compound & space group & system & measured & theory & remark & ω_max(Γ) [1/cm] \\
\hline
ordered Mg0.5Zn0.5S0.75Te0.25 & Amm2 & at 2 GPa & - & PET-OMat-S (machine-learned potential) & without LO-TO splitting & 389 \\
monoclinic zinc molybdate & - & +1.5% uniaxial strain along [001] & unstrained ZnMoO4 (P2/c): highest zone-centre phonon = 878 cm⁻¹ (powder, FT-Raman) & DFT-r2SCAN & without LO-TO splitting & 878 \\
Al2OsTi & F-43m & - & - & BEEF-vdW & without LO-TO splitting & 374 \\
antifluorite dipotassium sulfide & - & +2% uniaxial strain along [111] & - & DFT-PBEsol & without LO-TO splitting & 167 \\
γ-molybdenum monocarbide & - & +2% biaxial strain in the (0001) plane & - & HSE03 & without LO-TO splitting & 591 \\
stannite Cu2ZnGeSe4 & I-42m & - & - & DFT-r2SCAN & without LO-TO splitting & 265 \\
ZnSnCl6 & R-3 & - & - & DFT-r2SCAN & without LO-TO splitting & 314 \\
RhKF6 & R-3 & - & - & DFT-PBEsol & without LO-TO splitting & 632 \\
strontium peroxide & Cmcm & +2% biaxial strain in the (001) plane & unstrained SrO2 (I4/mmm): highest zone-centre phonon = 865 cm⁻¹ (powder, Raman) & DFT-r2SCAN & without LO-TO splitting & 870 \\
InTi3N2 & P6_3/mmc & - & - & SevenNet-l3i5 (machine-learned potential) & without LO-TO splitting & 568 \\
CsPSSe2 & Immm & +1.6% uniaxial strain along [100] & - & DFT-HSE06 & without LO-TO splitting & 530 \\
Cu4ScMg & F-43m & - & - & PET-OMat-S (machine-learned potential) & without LO-TO splitting & 295 \\